DFT results

Compound & Symmetry & System & experimental value & Theory & Remark & Result \\
\hline
GeHf₅N₈ & Pm, no. 6 & C at the N position (C_{N}) (site 4 of 8), 12.5% C substitution & - & SCAN & doubtful & theoretical largest spacing between adjacent energy levels near the Fermi level 1.360 eV \\
Cd₅ZnSSe₅ & Pm, no. 6 & neutral Zn-on-Cd antisite defect (Zn_{Cd}) (site 5 of 5), 24-atom supercell & - & DFT (PBEsol) & - & theoretical largest spacing between adjacent energy levels near the Fermi level 0.415 eV; theoretical energy separation between the highest filled and lowest empty states 0.415 eV \\
ScAl₂N₃ & P6₃mc, no. 186 & neutral N vacancy (V_{N}) (next to 1 Al and 3 Sc), 48-atom supercell & - & HSE06+D3(BJ) & - & theoretical largest spacing between adjacent energy levels near the Fermi level 1.374 eV; theoretical energy separation between the highest filled and lowest empty states 0.721 eV; net spin magnetisation per cell 1 μB; maximum spin magnetic moment on a single atom 0.074 μB \\
TaRuSb & F-43m & - & - & mBJ & - & theoretical largest spacing between adjacent energy levels near the Fermi level 0.793 eV; theoretical energy separation between the highest filled and lowest empty states 0.793 eV \\
ordered Ge₀.₅Si₂.₅N₄ & R3̄m, no. 166 & neutral Si vacancy (V_{Si}) (6-fold site), 28-atom supercell & - & DFT (PBE) & doubtful: the moment doesn't fit the electron count, so bands are partly filled on this k-mesh & theoretical largest spacing between adjacent energy levels near the Fermi level 1.470 eV; theoretical energy separation between the highest filled and lowest empty states 0.000 eV \\
ordered ZnS₀.₆Se₀.₄ & Cm, no. 8 & neutral S vacancy (V_{S}) (site 3 of 3), 30-atom supercell & - & HSE06@PBE & - & theoretical largest spacing between adjacent energy levels near the Fermi level 2.166 eV; theoretical energy separation between the highest filled and lowest empty states 2.166 eV \\
RbZn4As3 & P4/mmm & - & band gap 0.58 eV (polycrystal, Arrhenius fit of intrinsic resistivity above 595 K) & r2SCAN meta-GGA & - & theoretical largest spacing between adjacent energy levels near the Fermi level 0.283 eV; theoretical energy separation between the highest filled and lowest empty states 0.283 eV \\
CaI₂ (calcium iodide) & Pnnm, no. 58 & - & CaI2 (P-3m1): band gap 6.0 eV & r2SCAN meta-GGA & - & theoretical largest spacing between adjacent energy levels near the Fermi level 3.981 eV; theoretical energy separation between the highest filled and lowest empty states 3.981 eV \\
InGa3N4 & P3m1 & neutral N vacancy (site 1 of 4), 32-atom cell & InGa3N4 (alloy, P63mc): band gap 2.55 eV (film, 105 nm, 295 K, optical transmission) & DFT (PBEsol) & - & theoretical largest spacing between adjacent energy levels near the Fermi level 1.224 eV; theoretical energy separation between the highest filled and lowest empty states 0.000 eV \\
Hg₂GeO₄ & Fddd, no. 70 & neutral Hg-on-Ge antisite defect (Hg_{Ge}), 28-atom supercell & - & DFT-LDA & - & theoretical largest spacing between adjacent energy levels near the Fermi level 0.310 eV; theoretical energy separation between the highest filled and lowest empty states 0.000 eV \\
Pb₂MoWO₈ & I4̄, no. 82 & neutral Pb vacancy (V_{Pb}) (site 1 of 2), 24-atom supercell & - & HSE06@PBE & - & theoretical largest spacing between adjacent energy levels near the Fermi level 2.940 eV; theoretical energy separation between the highest filled and lowest empty states 1.146 eV \\
Na₄HgP₂ & R3̄m, no. 166 & - & - & PBE0 & - & theoretical largest spacing between adjacent energy levels near the Fermi level 2.261 eV; theoretical energy separation between the highest filled and lowest empty states 2.261 eV \\
Cs₂O (cesium oxide) & R3̄m, no. 166 & neutral Cs vacancy (V_{Cs}), 36-atom supercell & Cs2O (R-3m): band gap 2.0 eV (n-type) & B3LYP & - & theoretical largest spacing between adjacent energy levels near the Fermi level 0.968 eV; theoretical energy separation between the highest filled and lowest empty states 0.799 eV; net spin magnetisation per cell 1 μB; maximum spin magnetic moment on a single atom 0.241 μB \\
BaSrTi₂O₆ (BST50) & Amm2, no. 38 & - & Ba0.5Sr0.5TiO3 (alloy, Pm-3m): optical gap 3.96 eV (film) & r2SCAN meta-GGA & - & theoretical largest spacing between adjacent energy levels near the Fermi level 2.386 eV; theoretical energy separation between the highest filled and lowest empty states 2.386 eV \\
Cu₂Cd₃Sn₃O₈ & C2, no. 5 & neutral Cd-on-Sn antisite defect (Cd_{Sn}) (site 1 of 2), 32-atom supercell & - & HSE06+D3(BJ)-ATM & - & theoretical largest spacing between adjacent energy levels near the Fermi level 1.295 eV; theoretical energy separation between the highest filled and lowest empty states 1.295 eV \\
α-quartz germanium dioxide & - & - & band gap 6.6 eV (hexagonal, quartz type) & PBE0@PBE & - & theoretical largest spacing between adjacent energy levels near the Fermi level 5.826 eV; theoretical energy separation between the highest filled and lowest empty states 5.826 eV \\